Computed values

## Sr4TlPb3 in Im-3m
r²SCAN results
volume: 34.5 Å³/atom

## GaAl2P3 in Cc
r²SCAN results
volume: 20.5 Å³/atom

## CrAl19O30 in P1
r²SCAN+U results
volume: 8.6 Å³/atom

## Si3Se2S4 in Fdd2
r²SCAN+rVV10 results
volume: 24.7 Å³/atom

## TaSm4N5 in C2/m
r²SCAN results
volume: 14.6 Å³/atom

## ordered In0.25Ga0.75Sb in I-42m
r²SCAN results
volume: 30.3 Å³/atom

## Cu13Al3 in Amm2
r²SCAN results
volume: 12.0 Å³/atom

## SrCaNi2H6 in P4/mmm
r²SCAN results
volume: 9.2 Å³/atom

## AuAg2Na3S3 in Cmcm
r²SCAN results
volume: 27.8 Å³/atom

## Ba4CaCo2N4 in P21/c
r²SCAN results
volume: 23.4 Å³/atom

## Ca5Al6 in Cmmm
r²SCAN+rVV10 results
volume: 25.8 Å³/atom

## Hf3CoRh2Bi3 in Pnma
r²SCAN results
volume: 20.5 Å³/atom

## quicklime (CaO) in P6_3/mmc
HSE results
volume: 16.4 Å³/atom
experiment: CaO (Fm-3m): volume = 13.92 Å³/atom (298 K, diffraction)

## MgTi10WO24 in Immm
HSE results
volume: 10.4 Å³/atom

## CuZr2N3 in R-3m
r²SCANh results
volume: 13.2 Å³/atom

## Ca2Ge3F15 in P1
r²SCAN+rVV10 results
volume: 13.2 Å³/atom

## MnPo7O16 in C2
r²SCAN results
volume: 13.9 Å³/atom

## ZnAl4ON4 in R3m
r²SCAN results
volume: 10.6 Å³/atom

## NiNa2F4 in Pbam
r²SCAN results
volume: 11.7 Å³/atom

## ZrCa7N6 in Ibam
r²SCAN results
volume: 17.2 Å³/atom

## MnCoNi6 in Fm-3m
r²SCAN results
volume: 10.9 Å³/atom

## Ga2SrTe4 in Fddd
r²SCANh results
volume: 33.8 Å³/atom
experiment: Ga2SrTe4 (Cccm): volume = 32.54 Å³/atom (diffraction)

## ordered In0.5Al0.5N in Pna2_1
r²SCAN+rVV10 results
volume: 12.7 Å³/atom

## strontium magnesium molybdate (Sr2MgMoO6) in I4/m
r²SCAN+U results
volume: 12.3 Å³/atom
experiment: Sr2MgMoO6 (P-1): volume = 12.27 Å³/atom (diffraction)

## ordered ThSn0.5Ge0.5Te in Pmm2
r²SCAN results
volume: 28.7 Å³/atom

## VMg2O3 in C2/m
r²SCAN+U results
volume: 9.6 Å³/atom

## ordered KHg0.5Cd0.5Sb in P-6m2
r²SCAN+rVV10 results
volume: 33.4 Å³/atom

## platinum pernitride (PtN2) in Pa-3
HSE results
volume: 9.1 Å³/atom

## silver subfluoride (Ag2F) in R-3m
r²SCAN results
volume: 14.8 Å³/atom
experiment: Ag2F (P-3m1): volume = 14.56 Å³/atom (diffraction)

## ordered Sr0.25Ca0.75GaSi in P-6m2
r²SCAN results
volume: 22.1 Å³/atom

## niobium(V) oxide (Nb2O5) in C2/m
HSE results
volume: 17.8 Å³/atom
experiment: Nb2O5 (C2/c): volume = 11.91 Å³/atom (diffraction)

## Zr6RuSi2 in P-62m
r²SCAN results
volume: 19.7 Å³/atom